First-principles data

PbSnTe2 (#166) was studied in GGA-PBE (remark: without LO-TO splitting), where its maximum zone-center phonon frequency (no LO-TO splitting) equals 107 cm-1. When Pb0.5Sn0.5Te (alloy, cubic rocksalt, Fm-3m) is measured, the highest zone-centre phonon is 29.04 cm⁻¹ (5 K, inelastic neutron scattering).
CoFePdNi5 (#123) was studied in MACE-MPA-0 (machine-learned potential) (remark: without LO-TO splitting), where its maximum zone-center phonon frequency (no LO-TO splitting) equals 251 cm-1.